Calculated properties

1. Ag2Br2Cl3Cs3 (Fmmm), iodine replacing chlorine (next to 6 Cs), substituted fraction x = 1/9: HSE substitutional energy 0.57 eV
2. AgCu3O4 (Fmmm): GGA-PBEsol N(E) within ~0.4 eV of E_F 0.528 states/eV per atom, VRH shear modulus G 20.53 GPa, Young's modulus E in the Hill approximation 58.92 GPa, Γ-point frequency of the computational cell's topmost phonon branch 530.9 cm⁻¹, ΔH_mix relative to AgO (P42/mmc) and CuO (P42/mmc) -2.866 meV atom⁻¹, Poisson's ratio (Voigt–Reuss–Hill average) 0.435
3. CuInTe2(100) slab (Pmn2_1), 4.4-Å-thick slab: HSE calculated VBM–CBM gap 1.48 eV; vs measured: bulk CuInTe2 (I-42d): band gap 0.95 eV
4. NSc3Zn(110) slab (Cmcm), 12.5-Å-thick slab: r²SCAN work function Φ 3.00 eV
5. Si4CSn3 (Cm): MACE-MPA-0 (machine-learned potential) Debye temperature from elastic wave velocities 259.6 K
6. Cu4Pd5W(101) slab (P4/mmm), 11.0-Å-thick slab: WC work function Φ 4.54 eV
7. Hg2ZnS3 (Cmc21), (010) surface, 7.0 Å film: SevenNet-l3i5 (machine-learned potential) γ_surf 0.19 J/m²
8. Cu3Pt4(100) slab (I4/mmm), 4.1-Å-thick slab: HISS calculated VBM–CBM gap 0.00 eV
9. Ge2SbTe4(110) slab (C2/m), 7.8-Å-thick slab: GGA-PBEsol work function Φ 4.77 eV
10. PdTa2(001) slab (Fmmm), 12.8-Å-thick slab: r²SCAN average nearest-neighbor distance 2.751 angstrom, distance between the top and bottom atomic planes of the slab 10.54 angstrom, closest atom–atom distance 2.733 angstrom
11. HfO4Ti (P4/nbm): r²SCAN a 5.045 angstrom, cell parameter along the c axis 4.866 angstrom, crystallographic density D_x 7.785 g/cm^3, average nearest-neighbor distance 1.920 angstrom, average bond length from Hf to its 8 closest atoms 2.178 angstrom; vs measured: HfO4Ti (Pbcn): density 7.21 g/cm³
12. BaN3Cl (P21/m), neutral Ar interstitial, 30-atom cell, from the pure elements: GGA-PBEsol formation enthalpy 2.02 eV